## GaB3N2As2 [#25]
r2SCAN results
m_h* (harmonic average over directions): 0.360 mₑ

## TaMn2B6 [#191]
PBEsol results
magnetization M: 0.4 μ_B/atom

## Zr2Al3C4 [#194], biaxially strained by -1% in the (11-20) plane
SevenNet-l3i5 (machine-learned potential) results
cell volume per atom: 12 Å³/atom

## GaBPAs [#156], biaxially strained by -1.6% in the (0001) plane
r2SCAN results
strain perpendicular to the (0001) plane: 0.452 %

## ordered Sc0.6In0.4N [#166], biaxially strained by +3% in the (0001) plane
PBEsol results
cell volume per atom: 12 Å³/atom

## Zr2WMo3N6 [P3m1], -2% biaxial strain in the (11-20) plane
PET-OMat-S (machine-learned potential) results
cell volume per atom: 11 Å³/atom

## CeNiSi2 [#63]
r2SCAN results
density of states within about 0.2 eV of the Fermi energy: 0.922 states/eV per atom

## ordered PbZr0.5Ti0.5O3 [#38], biaxially strained by +2.25% in the (001) plane
PBE results
remark: doubtful
electron band mass: 0.30 mₑ

## zinc monoselenide (ZnSe)
HSE03 results
calculated bandgap: 2.3 eV
observed: band gap = 2.69 eV (direct)

## octalithium stannate (Li8SnO6) [#185]
r2SCAN results
cell volume per atom: 10 Å³/atom
observed: Li8SnO6 (R-3): volume = 8.77 Å³/atom (diffraction)

## Hg3STe2 [#119]
MACE-MPA-0 (machine-learned potential) results
remark: without LO-TO splitting
highest Γ-point phonon frequency: 197 cm-1

## GaAlNP [#26], biaxially strained by +0.75% in the (001) plane
PBEsol results
remark: doubtful: the gap is so narrow that the bands may be crossed or inverted
calculated direct band gap: 0.249 eV